{"compound": "ScInSb2Se6", "space_group": "Pm", "method": "PET-OMat-S+D3(BJ) (machine-learned potential)", "Hill shear modulus [GPa]": 16.63, "E_VRH [GPa]": 43.30, "maximum zone-centre vibrational frequency of the computational cell [cm⁻¹]": 252.0, "polycrystalline Poisson's ratio ν (Hill average)": 0.302}
{"compound": "Mg4SnSiO8", "space_group": "P3m1", "method": "PET-OMAD-S+D3(BJ) (machine-learned potential)", "Hill shear modulus [GPa]": 52.32, "E_VRH [GPa]": 136.3, "elastic constant C11 [GPa]": 166.2, "elastic constant C12 [GPa]": 78.41, "elastic constant C13 [GPa]": 65.11, "elastic constant C33 [GPa]": 318.5}
{"compound": "luzonite (Cu3AsS4)", "method": "PET-OMAD-S (machine-learned potential)", "Hill shear modulus [GPa]": 28.78, "E_VRH [GPa]": 77.32, "elastic constant C11 [GPa]": 105.6, "elastic constant C12 [GPa]": 71.36, "elastic constant C13 [GPa]": 70.86, "elastic constant C33 [GPa]": 103.5, "measured": "Cu3AsS4 (phase not stated): shear modulus = 47.5 GPa (298 K, ultrasound), Young's modulus = 132 GPa (298 K)"}
{"compound": "IrNiCu", "space_group": "I4mm", "method": "SevenNet-0 (machine-learned potential)", "Hill shear modulus [GPa]": 71.30, "E_VRH [GPa]": 196.2, "elastic constant C11 [GPa]": 409.4, "elastic constant C12 [GPa]": 175.5, "elastic constant C13 [GPa]": 228.0, "elastic constant C33 [GPa]": 305.2}
{"compound": "KSrBi", "space_group": "F-43m", "method": "PET-OMat-S (machine-learned potential)", "Hill shear modulus [GPa]": 8.07, "E_VRH [GPa]": 21.15, "elastic constant C11 [GPa]": 32.35, "elastic constant C12 [GPa]": 11.67, "elastic constant C44 [GPa]": 6.83, "polycrystalline Poisson's ratio ν (Hill average)": 0.310}
{"compound": "HfCo2B2", "space_group": "I4/mmm", "method": "MACE-MPA-0 (machine-learned potential)", "Hill shear modulus [GPa]": 157.6, "E_VRH [GPa]": 391.7, "elastic constant C11 [GPa]": 436.3, "elastic constant C12 [GPa]": 180.8, "elastic constant C13 [GPa]": 177.2, "elastic constant C33 [GPa]": 356.1}
{"compound": "Ga3AlAsSb3", "space_group": "Pmm2", "method": "LDA", "Hill shear modulus [GPa]": 34.75, "E_VRH [GPa]": 87.39, "polycrystalline Poisson's ratio ν (Hill average)": 0.257, "Vickers hardness HV from an empirical formula [GPa]": 5.247, "isotropic aggregate VP [km s⁻¹]": 4.476}
{"compound": "scheelite-type CaWO4", "method": "PET-OMAD-S (machine-learned potential)", "Hill shear modulus [GPa]": 27.54, "E_VRH [GPa]": 74.26, "elastic constant C11 [GPa]": 141.5, "elastic constant C12 [GPa]": 69.89, "elastic constant C13 [GPa]": 46.76, "elastic constant C33 [GPa]": 127.8, "measured": "shear modulus = 37.41 GPa (tetragonal, 293 K, Hill average of measured adiabatic single-crystal elastic constants), Young's modulus = 96 GPa, C11 = 143 GPa (single crystal, 293 K), C12 = 63.5 GPa (300 K, ultrasound velocities), C13 = 39.2 GPa (tetragonal, single crystal, 298 K), C33 = 135.6 GPa (4.2 K, ultrasound velocities)"}
{"compound": "NaAl2S3I", "space_group": "Cm", "method": "PET-MAD-S 1.6 (machine-learned potential)", "Hill shear modulus [GPa]": 10.20, "E_VRH [GPa]": 27.24, "polycrystalline Poisson's ratio ν (Hill average)": 0.335, "isotropic aggregate VP [km s⁻¹]": 3.914, "transverse acoustic velocity vT in polycrystalline form [km s⁻¹]": 1.950, "θD from the mean sound velocity [K]": 218.4}
{"compound": "Sc2MnNbO7", "space_group": "Cm", "method": "PET-OMat-S (machine-learned potential)", "Hill shear modulus [GPa]": 42.61, "E_VRH [GPa]": 112.9, "polycrystalline Poisson's ratio ν (Hill average)": 0.325, "isotropic aggregate VP [km s⁻¹]": 6.616, "transverse acoustic velocity vT in polycrystalline form [km s⁻¹]": 3.371, "θD from the mean sound velocity [K]": 465.7}
{"compound": "K2ThSnSe3S", "space_group": "Pm", "method": "PET-MAD-S 1.6+D3(BJ) (machine-learned potential)", "Hill shear modulus [GPa]": 24.34, "E_VRH [GPa]": 59.71, "maximum zone-centre vibrational frequency of the computational cell [cm⁻¹]": 246.9, "ΔH_mix relative to K2ThSnSe4 (P2/m) and K2ThSnS4 (P2/m) [meV atom⁻¹]": -2.680, "polycrystalline Poisson's ratio ν (Hill average)": 0.226, "isotropic aggregate VP [km s⁻¹]": 3.760}
{"compound": "MgIn2Te4", "space_group": "P-42m", "method": "PET-OMat-S (machine-learned potential)", "Hill shear modulus [GPa]": 11.21, "E_VRH [GPa]": 28.66, "elastic constant C11 [GPa]": 32.50, "elastic constant C12 [GPa]": 20.74, "elastic constant C13 [GPa]": 15.86, "elastic constant C33 [GPa]": 26.80}